TPSS gives RuRh$_{2}$Pt in I$\bar{4}$m2 a DOS within ~0.2 eV of E$_{F}$ of 1.212 states/eV per atom and a mean carrier speed at the Fermi energy of 4.421 10⁵ m/s.

r2SCAN meta-GGA gives CoGaF$_{6}$ in R$\bar{3}$ (remark: doubtful: two programs disagree under PBEsol) a DOS within ~0.2 eV of E$_{F}$ of 0.653 states/eV per atom.

r2SCAN meta-GGA gives ScLaPt$_{2}$Al$_{2}$ in P$\bar{3}$m1 a DOS within ~0.2 eV of E$_{F}$ of 0.693 states/eV per atom.

r2SCAN meta-GGA predicts that RuFeO$_{3}$ in Amm2 (remark: not the ground state) has a DOS within ~0.2 eV of E$_{F}$ of 0.352 states/eV per atom, a spin polarization near E$_{F}$ of -86.58 % and a maximum local spin moment of 3.795 μ_B.

r2SCAN meta-GGA gives Zr$_{3}$Nb$_{3}$Ir$_{2}$ in R32 (remark: doubtful: the average over energy may be far from the value at the Fermi level itself, and can even change the other way) a DOS within ~0.2 eV of E$_{F}$ of 0.758 states/eV per atom.

rMS-RPBEl predicts that Zr$_{3}$Ag$_{2}$AuAl$_{3}$ in P$\bar{6}$2m has a DOS within ~0.2 eV of E$_{F}$ of 0.565 states/eV per atom.

PBEsol+SOC gives Pd$_{2}$ZnAl in P4/mmm a DOS within ~0.2 eV of E$_{F}$ of 0.369 states/eV per atom and a mean carrier speed at the Fermi energy of 7.923 10⁵ m/s.

r2SCAN+rVV10 predicts that CuGeSiP$_{3}$ in Cm has a DOS within ~0.2 eV of E$_{F}$ of 0.050 states/eV per atom.

PBEsol+SOC gives Mn$_{2}$FeAl$_{3}$ in P4/mmm a DOS within ~0.2 eV of E$_{F}$ of 0.757 states/eV per atom, a maximum local spin moment of 2.031 μ_B and a largest magnitude of the atomic orbital moment μ$_{L}$ of 0.042 μ_B.

r2SCAN meta-GGA gives Ru$_{2}$IrSi$_{3}$ in P4/mmm a DOS within ~0.2 eV of E$_{F}$ of 0.490 states/eV per atom.

vdW-DF2 predicts that CaScZn$_{4}$ in Pmmm (biaxial ε$_{∥}$ = +2%, (001) plane) has a DOS within ~0.2 eV of E$_{F}$ of 0.734 states/eV per atom, a strain energy of 5.185 meV per atom and a half-trace of the in-plane stress tensor (compression negative) of 2.009 GPa.

Measurements on CoFe0.5Al0.5 (Pm-3m) find an ordered moment of 2.68 μB (film, 10 nm, for Fe, 300 K, XMCD sum rules). r2SCAN meta-GGA predicts that Co$_{2}$FeAl in Fm$\bar{3}$m (+1.5% strain applied along the [111] axis) has a DOS within ~0.2 eV of E$_{F}$ of 0.303 states/eV per atom, a mean carrier speed at the Fermi energy of 5.674 10⁵ m/s, a spin polarization near E$_{F}$ of 23.98 %, a maximum local spin moment of 2.953 μ_B, a strain energy of 2.835 meV per atom and a σ (uniaxial, tension positive) of 5.276 GPa.

DFT (PBEsol) gives Rh$_{3}$In$_{2}$S$_{2}$ shandite a DOS within ~0.2 eV of E$_{F}$ of 0.456 states/eV per atom.

DFT (PBEsol) predicts that ErCoAg in Imma has a DOS within ~0.2 eV of E$_{F}$ of 2.480 states/eV per atom, a spin polarization near E$_{F}$ of -81.26 % and a maximum local spin moment of 2.413 μ_B.

HSE06 hybrid DFT gives La$_{3}$FeBi in R3m (biaxial ε$_{∥}$ = +1%, (0001) plane) a DOS within ~0.2 eV of E$_{F}$ of 0.681 states/eV per atom, a strain energy of 2.073 meV per atom and a half-trace of the in-plane stress tensor (compression negative) of 1.062 GPa.

MS-B86bl gives Y$_{3}$PtAl$_{3}$Sn$_{2}$ in P$\bar{6}$2m a DOS within ~0.2 eV of E$_{F}$ of 0.494 states/eV per atom.

rMS-RPBEl predicts that TiRh3 in Pm-3m (+3% uniaxial strain along [001]) has a DOS within ~0.2 eV of E$_{F}$ of 0.873 states/eV per atom, a mean carrier speed at the Fermi energy of 4.115 10⁵ m/s, a strain energy of 9.416 meV per atom and a σ (uniaxial, tension positive) of 7.661 GPa.

HSE06 hybrid DFT gives RuRhGa2 in P4/mmm a DOS within ~0.2 eV of E$_{F}$ of 0.198 states/eV per atom and a mean carrier speed at the Fermi energy of 10.72 10⁵ m/s.

HISS gives BaCu$_{2}$As$_{2}$ in P4/nmm (keeping the BaCu$_{2}$Sb$_{2}$ lattice) a DOS within ~0.2 eV of E$_{F}$ of 0.355 states/eV per atom.

DFT (PBEsol) predicts that Hf2ZrN in Cmmm has a DOS within ~0.2 eV of E$_{F}$ of 0.445 states/eV per atom, a mean carrier speed at the Fermi energy of 3.926 10⁵ m/s, a Hill shear modulus of 72.38 GPa, a Hill-averaged Young's modulus of 186.2 GPa, a Hill-averaged Poisson ratio of 0.286 and a longitudinal sound velocity v$_{l}$ (polycrystalline) of 4.651 km/s.

rev-vdW-DF2 gives MnP-type PdSn a DOS within ~0.2 eV of E$_{F}$ of 0.266 states/eV per atom.

DFT (PBEsol) predicts that ScAlSi in I4/mmm (on the lattice of ScAlGe) has a DOS within ~0.2 eV of E$_{F}$ of 0.437 states/eV per atom, an isotropically averaged Drude plasma energy of 4.225 eV, an intraband plasma frequency ω$_{p}$ (E ∥ ab) of 4.284 eV, a free-carrier plasma energy in the c direction of 4.105 eV, a product of resistivity and electron mean free path, averaged over directions of 14.43 10⁻¹⁶ Ω m² and a resistivity–mean free path product in the basal plane of 14.47 10⁻¹⁶ Ω m².

r2SCAN meta-GGA gives In$_{2}$GaTe$_{2}$Se in P$\bar{3}$m1 (remark: doubtful) a DOS within ~0.2 eV of E$_{F}$ of 0.401 states/eV per atom.

DFT (PBEsol) gives Mo$_{2}$W$_{7}$ in P$\bar{3}$m1 (keeping the Ti$_{2}$W$_{7}$ lattice) a DOS within ~0.2 eV of E$_{F}$ of 0.499 states/eV per atom.